Simulation summary

Formula	Symmetry	System	Theory	Remark	Result	expt.
LaNi3Cu2	P6/mmm, hexagonal	-	LDA	-	density of states within about 0.4 eV of the Fermi level 0.675 states/eV per atom	-
Ta3Pd2	I4/mmm, tetragonal	-2% isotropic strain within the (001) plane	r2SCAN	without LO-TO splitting	highest zone-center phonon frequency 193 cm-1	-
Fr4Au4Se3S	Imm2	-	r2SCAN	-	formation energy -0.86 eV/atom	-
TiAgAl2	P-6m2, hexagonal	-	BEEF-vdW	-	density of states within about 0.2 eV of the Fermi level 0.499 states/eV per atom; mean Fermi velocity 3.816 10⁵ m/s	-
AgGeNO	Pmc21, orthorhombic	-	r2SCAN+D3(BJ)-ATM	-	static dielectric constant 8.2	-
Cu2TlAlSeS3	P1	-	r2SCAN	-	highest zone-centre vibration of the computed cell 411.6 cm⁻¹; energy of mixing from Cu2TlAlSe4 and Cu2TlAlS4 in the I-4 structure 2.689 meV/atom	-
TiSiC2	P63mc, hexagonal	at 10 GPa	PBEsol	-	lowest optical phonon at the zone centre (negative if imaginary) 103.0 cm⁻¹; mean lattice thermal conductivity at 300 K 59.29 W/(m K); lattice thermal conductivity across the c axis at 300 K 71.32 W/(m K); lattice thermal conductivity along the c axis at 300 K 35.24 W/(m K); mean lattice thermal conductivity at 300 K with a single isotope of each element 61.95 W/(m K)	-
PtCuAl2	Cm, monoclinic	-	SevenNet-0 (machine-learned potential)	-	formation energy -0.64 eV/atom	-
Y2S3	P-3m1, trigonal	-	LDA	-	volume 23.3 Å³/atom	Y2S3 (P21/m): volume 23.57 Å³/atom (293 K, diffraction)
Pb3Si5	I-42m, tetragonal	-	r2SCAN	-	formation energy 0.33 eV/atom	-
Sn2PbO6	Cm, monoclinic	-	WC	-	formation energy -1.31 eV/atom	-
LaLuCu2O2Te2	P4mm	-	r2SCAN	-	volume 19.2 Å³/atom	-